{"formula": "antiperovskite Ti₃AlC", "xc": "DFT-HSE06", "remark": "without LO-TO splitting", "ω_max(Γ) [1/cm]": 719}
{"formula": "Sb2 Sn1 Sr1 Zn1", "sg": "Cmc2₁, orthorhombic", "case": "cell parameters taken from BaSnZnSb₂", "xc": "DFT-PBEsol", "remark": "without LO-TO splitting", "ω_max(Γ) [1/cm]": 145}
{"formula": "Cr2 Fe1 Mo1", "sg": "Fm-3m, cubic", "case": "cell parameters taken from V₂MoFe", "xc": "DFT-PBEsol", "remark": "without LO-TO splitting", "ω_max(Γ) [1/cm]": 233}
{"formula": "monoclinic silicon arsenide", "case": "pressurized to 3 GPa", "xc": "r2SCAN+D3(BJ)", "remark": "without LO-TO splitting", "ω_max(Γ) [1/cm]": 536}
{"formula": "H1 K1 Se1", "sg": "R3m, rhombohedral", "xc": "DFT-r2SCAN", "remark": "without LO-TO splitting", "ω_max(Γ) [1/cm]": 2371}
{"formula": "TaReS3Te", "sg": "P3m1", "xc": "HSE06+D3(BJ)", "remark": "without LO-TO splitting", "ω_max(Γ) [1/cm]": 417}
{"formula": "S2 Se1 Zn3", "sg": "Imm2, orthorhombic", "xc": "PET-MAD-S 1.6 (machine-learned potential)", "remark": "without LO-TO splitting", "ω_max(Γ) [1/cm]": 317}
{"formula": "SrCaAl", "sg": "P4/nmm", "xc": "HSEsol", "remark": "without LO-TO splitting", "ω_max(Γ) [1/cm]": 212}
{"formula": "Br3 F1 H1 Rb5", "sg": "Cm, monoclinic", "case": "cell parameters taken from Cs₅HBr₃F", "xc": "DFT-r2SCAN", "remark": "without LO-TO splitting", "ω_max(Γ) [1/cm]": 489}
{"formula": "Au2 Nb5 Ta3", "sg": "Amm2, orthorhombic", "xc": "DFT-r2SCAN", "remark": "without LO-TO splitting", "ω_max(Γ) [1/cm]": 223}
{"formula": "TiWIr6", "sg": "P4/mmm", "xc": "PET-OMat-S (machine-learned potential)", "remark": "without LO-TO splitting", "ω_max(Γ) [1/cm]": 224}
{"formula": "α-bismuth", "case": "uniaxial ε_[1-100] = +3%, ε_⊥ = 0", "xc": "DFT-PBEsol", "remark": "without LO-TO splitting", "ω_max(Γ) [1/cm]": 94, "measured": "unstrained Bi (rhombohedral (A7), R-3m): highest zone-centre phonon = 98 cm⁻¹ (Raman)"}
{"formula": "Cu1 Ti3", "sg": "Pm-3n, cubic", "xc": "DFT-r2SCAN", "remark": "without LO-TO splitting", "ω_max(Γ) [1/cm]": 300}
{"formula": "Br2 Cl1 Tl3", "sg": "Immm, orthorhombic", "xc": "DFT-PBEsol", "remark": "without LO-TO splitting", "ω_max(Γ) [1/cm]": 117}
{"formula": "Cu1 Ni2 Ti1", "sg": "I-4m2, tetragonal", "xc": "DFT-PBEsol", "remark": "without LO-TO splitting", "ω_max(Γ) [1/cm]": 280}
{"formula": "LaHfTaO6", "sg": "P42nm", "xc": "r2SCAN+D3(BJ)-ATM", "remark": "without LO-TO splitting", "ω_max(Γ) [1/cm]": 822}